Pd$_{3}$Ni$_{3}$GeSi$_{2}$ in No. 174 by rSCAN -> volume 13 Å³/atom
SnGeSiN$_{4}$ in No. 6, +1% isotropic strain within the (001) plane by PBE -> energy relative to the unstrained cell 2.119 meV/atom, mean in-plane stress, positive in tension 2.668 GPa
ferroelectric LN, R3c before relaxation by PBEsol -> computed smallest direct gap 3.521 eV; vs experiment: smallest direct gap = 4.3 eV (single crystal, 298 K, direct transition)
NaAg$_{7}$O$_{4}$ in No. 166, with the lattice vectors of CuAg$_{7}$O$_{4}$ by r²SCAN -> computed band gap 0.4 eV
CdYPd in No. 189 by LDA -> density of states within about 0.2 eV of the Fermi level 0.734 states/eV per atom
high-temperature trivanadium pentoxide, -3% biaxial strain parallel to (001), zero out-of-plane strain by PBEsol -> net moment 0.5 μB/atom
antiperovskite Na$_{3}$OCl by LDA -> lowest optical phonon at the zone centre (negative if imaginary) 81.60 cm⁻¹, mean electronic relative permittivity 2.972, long-wavelength refractive index (mean over directions) 1.724, birefringence (extraordinary less ordinary index) 0.000
GeCSi$_{6}$ in No. 146, -2% isotropic strain within the (0001) plane by GFN1-xTB (tight binding) -> computed band gap 0.0 eV
ScAl$_{3}$N$_{4}$ in No. 221 by PBEsol -> computed smallest direct gap 1.938 eV
Al$_{2}$PAs in No. 156 by PBE -> volume 22 Å³/atom
LiNb$_{2}$AgO$_{6}$ in No. 155, +2% [0001] uniaxial strain by PBEsol -> energy relative to the unstrained cell 2.332 meV/atom, uniaxial stress, positive in tension 3.560 GPa
MoCoAl10 in R-3 by EAM (force field) (remark: doubtful: it relaxed to a cell whose proportions differ from the given one's by over 8%) -> volume 16 Å³/atom
V2TaNbO8 in C222 by PBE -> longest distance from O to its first shell of neighbours 2.080 Å
In$_{3}$Ga$_{2}$AlN$_{6}$ in No. 156, +1% [0001] uniaxial strain by PBEsol -> lattice constant a 3.326 Å, lattice constant c 16.68 Å, density 6.182 g/cm³, mean distance to the nearest neighbour 2.010 Å, shortest distance from N to its first shell of neighbours 1.891 Å, longest distance from N to its first shell of neighbours 2.180 Å
Bi$_{2}$SbTe$_{3}$ in No. 164, -2.4% isotropic strain within the (0001) plane by r²SCAN -> volume 33 Å³/atom
Hf$_{4}$Se$_{7}$Te in No. 6, +1% isotropic strain within the (001) plane by PBE+D3(BJ) -> longest distance from Se to its first shell of neighbours 2.681 Å, strain normal to the (001) plane -0.411 %
GeBiSbTe4, sheet by PBEsol -> computed smallest direct gap 0.997 eV
Al$_{6}$SiGe in No. 187, -1.5% [1$\bar{1}$00] uniaxial strain by PBE+D3(BJ) (remark: doubtful: the k-mesh, or the interpolation on it, may be too coarse) -> density of states within about 0.2 eV of the Fermi level 0.459 states/eV per atom
Cs$_{2}$ClBr in No. 99, -0.5% isotropic strain within the (001) plane by PBE -> mean electron mass 0.34 m_e
alpha-silicon nitride, -2.4% isotropic strain within the (0001) plane by PBE0@PBE -> computed smallest direct gap 7.356 eV; vs experiment: unstrained Si3N4 (P31c): optical gap = 5.6 eV (powder, diffuse reflectance edge)
Sb$_{2}$SeTe$_{2}$, free-standing 2D crystal, uniaxial Δa/a$_{0}$ = +3%, with a the shortest lattice vector by PBEsol -> electron affinity 4.5 eV
CsKClI in No. 160 by WC -> computed smallest direct gap 3.792 eV
Ge$_{2}$SiC in No. 160, 8 GPa by GFN1-xTB (tight binding) -> volume 16 Å³/atom
Sn$_{2}$SSe in No. 166, R$\bar{3}$m-ordered, unlike-pair fraction 25% by PBEsol -> volume 25 Å³/atom